Calculated properties

Calculations on LiBeAs (P4/nmm, tetragonal) (+1% uniaxial strain along [100]) with GW (G0W0@PBE) yield a calculated smallest direct gap of 1.911 eV.

With HSEsol, we obtain for Cs4BiTaF12 (P-3m1) a calculated smallest direct gap of 4.398 eV.

With DFT-HSE06, we obtain for eitelite Na2MgC2O6 a calculated smallest direct gap of 6.601 eV.

With HSE06@PBE, we obtain for In2GaAlSb4 (Pm, monoclinic) a calculated smallest direct gap of 0.748 eV.

With DFT-PBEsol, we obtain for wurtzite GaN (P6_3mc, hexagonal) a calculated smallest direct gap of 1.908 eV. When GaN (P63mc) is measured, the band gap is 3.42 eV (wurtzite).

Calculations on HfSnO4 (P-4m2, tetragonal) with GW (G0W0@PBE) yield a calculated smallest direct gap of 3.059 eV.

With PBE+D3(BJ), we obtain for CdZnSe2 (R3m) (+4.5% biaxial strain in the (0001) plane) a calculated smallest direct gap of 0.693 eV. As measured, unstrained CdZnSe2 (alloy, F-43m) has a band gap of 2.1 eV (experimental value quoted from Adachi's 2009 compilation).

With DFT-r2SCAN, we obtain for InI (Cmcm, orthorhombic) (at 6 GPa) a calculated smallest direct gap of 0.889 eV.

With r2SCAN+rVV10, we obtain for PbO (P4/nmm) (on the lattice of SnO) a calculated smallest direct gap of 2.015 eV. As measured, unstrained PbO (P4/nmm) has a smallest direct gap of 2.84 eV (300 K, optical absorption).

Calculations on CaSrHf2O6 (P4/mmm) with HSE06@PBE yield a calculated smallest direct gap of 5.911 eV.

With PBE0@PBE, we obtain for AlB5N6 (Amm2, orthorhombic) a calculated smallest direct gap of 5.439 eV.

Calculations on ZrGe3Si2N8 (C2, monoclinic) (-3% biaxial strain in the (001) plane) with DFT-PBEsol yield a calculated smallest direct gap of 1.655 eV.

Calculations on ordered Si0.125Ge0.875 (P-43m, cubic) with r2SCAN+rVV10 yield a calculated smallest direct gap of 0.811 eV.

Calculations on CsGaOS (Pmm2, orthorhombic) with DFT-PBE yield a calculated smallest direct gap of 0.467 eV.

With mBJ, we obtain for ordered Si0.5Ge0.5 (R3m, rhombohedral) (-3% biaxial strain in the (11-20) plane) a calculated smallest direct gap of 1.061 eV.

Calculations on rock salt LiCl (+2% biaxial strain in the (001) plane, other dimensions held) with DFT (LDA) yield a calculated smallest direct gap of 5.963 eV. Experiment gives unstrained LiCl (NaCl structure, Fm-3m) a band gap of 9.4 eV.

Calculations on NaAs (P2_12_12_1, orthorhombic) (at 1 GPa) with PBE0@PBE (remark: doubtful: the cell may not be fully relaxed) yield a calculated smallest direct gap of 1.819 eV.

With HSE06@PBE, we obtain for SnGe2STe2 (Cm, monoclinic) (+2% uniaxial strain along [010]) a calculated smallest direct gap of 0.946 eV.

Calculations on Na2O (Fm-3m, cubic) (-2.4% uniaxial strain along [111]) with DFT-PBE yield a calculated smallest direct gap of 1.877 eV.

With DFT-PBEsol, we obtain for wurtzite GaP (P6_3mc, hexagonal) (at 2 GPa) a calculated smallest direct gap of 1.351 eV. As measured, GaP (P63mc) has a band gap of 2.19 eV (nanostructure, film, 10 K, photoluminescence excitation).

With B3LYP, we obtain for HfGeSi4N8 (F-43m) a calculated smallest direct gap of 5.073 eV.

With GW (G0W0@PBEsol), we obtain for ordered Ga1.5Al0.5O3 (Cm, monoclinic) (+1% biaxial strain in the (100) plane) a calculated smallest direct gap of 4.396 eV. In the lab, Ga1.5Al0.5O3 (alloy, monoclinic beta, C2/m) shows a band gap of 5.15 eV (film, XPS energy loss onset).

Calculations on Hf2ZrTiO8 (P-42m, tetragonal) with PBEsol+U yield a calculated smallest direct gap of 3.584 eV.

Calculations on Al6Ga2P7N (Cm, monoclinic) with HSE06@PBE yield a calculated smallest direct gap of 1.323 eV.

Calculations on Be2Zn2STe3 (Cm, monoclinic) (+1% biaxial strain in the (001) plane) with HSE06@PBE yield a calculated smallest direct gap of 2.138 eV.

Calculations on rhombohedral RbGeI3 (R3m, rhombohedral) (+3% biaxial strain in the (10-10) plane) with HSEsol yield a calculated smallest direct gap of 0.833 eV.

Calculations on ordered Rb0.5Li0.5F (C2/c, monoclinic) (+0.8% uniaxial strain along [100]) with PBE+D3(BJ) yield a calculated smallest direct gap of 6.520 eV.

With DFT (LDA), we obtain for Zr2N2S (P63/mmc) a calculated smallest direct gap of 1.562 eV.

Calculations on O1-NiO2 (+1.5% biaxial strain in the (0001) plane) with DFT (LDA) yield a calculated smallest direct gap of 0.909 eV.

Calculations on ordered AlAs0.5Sb0.5 (P3m1, trigonal) (on the lattice of Ga2AsSb) with r2SCANh yield a calculated smallest direct gap of 1.518 eV.

With GW (G0W0@PBE), we obtain for Ga2O3 (R3m, rhombohedral) (on the lattice of Al2O3) a calculated smallest direct gap of 5.020 eV. Experiment gives unstrained Ga2O3 (β, monoclinic, C2/m) a smallest direct gap of 4.76 eV.

Calculations on CaF2 (Fm-3m, cubic) (+2% biaxial strain in the (001) plane, other dimensions held) with HSE06@PBE yield a calculated smallest direct gap of 9.134 eV. Experimentally, unstrained CaF2 (Fm-3m) has a smallest direct gap of 12.1 eV (far-UV reflectance).